First-principles data

Q: What does DFT (PBEsol) give for rutile CrO2 in P42/mnm (+1.5% uniaxial strain along [001], other dimensions held)?
A: The density of states within about 0.2 eV of the Fermi level is 0.246 states/eV per atom, the spin polarisation near the Fermi level is 100 %, the largest spin moment on one atom is 1.732 μB, the energy relative to the unstrained cell is 2.997 meV/atom and the uniaxial stress, positive in tension is 7.180 GPa.

Task: estimate the GW (G0W0@PBE) result for GeSi3O8 in Cmmm (+1.6% biaxial strain in the (001) plane).
Answer: calculated smallest direct gap 6.390 eV

Q: What does r2SCAN meta-GGA give for a 2D slab of In2BiSbSe3Te3 (remark: doubtful)?
A: The electron affinity is 5.14 eV.

Task: estimate the DFT (PBEsol) result for Hf2ZrC3 in P2/m.
Answer: formation energy -1.00 eV/atom

Task: estimate the LAK result for Cu2CoAg in Pmmm.
Answer: density of states within about 0.2 eV of the Fermi level 0.393 states/eV per atom, spin polarisation near the Fermi level -30.43 % and largest spin moment on one atom 2.121 μB

Task: estimate the MACE-MPA-0 (machine-learned potential) result for tetragonal BaNi2AsSb in I4mm.
Answer: volume 22.0 Å³/atom

Q: What does DFT (PBE) give for 4H-Ag?
A: The volume is 17.9 Å³/atom.
As measured, it has a volume of 18.04 Å³/atom (diffraction).

Q: What does HSE06@PBE give for K2BrI in P4/mmm (+2.25% shear strain between [100] and [001])?
A: The calculated smallest direct gap is 4.238 eV.

Q: What does HSE06@PBE give for trigonal InGaSSe in P3m1 (under biaxial strain of +3.6% in the (0001) plane)?
A: The calculated band gap is 0.00 eV.

Task: estimate the HSE06@PBE result for monoclinic Ga2PAs in Cm ((100)-plane biaxial strain: -3%, cell clamped out of plane).
Answer: calculated smallest direct gap 2.081 eV
When GaP0.5As0.5 (alloy, F-43m) is measured, the smallest direct gap is 2.04 eV (polycrystal, 1e+17 carriers per cm³, 300 K, electroreflectance).

Task: estimate the r2SCAN+D3(BJ) result for rhombohedral MgZn4O5 in R3m (remark: doubtful: it includes the strain energy of another functional's geometry).
Answer: formation energy -1.88 eV/atom

Task: estimate the PET-OMat-S (machine-learned potential) result for MgGeSi2N4 in I-4.
Answer: volume 11.7 Å³/atom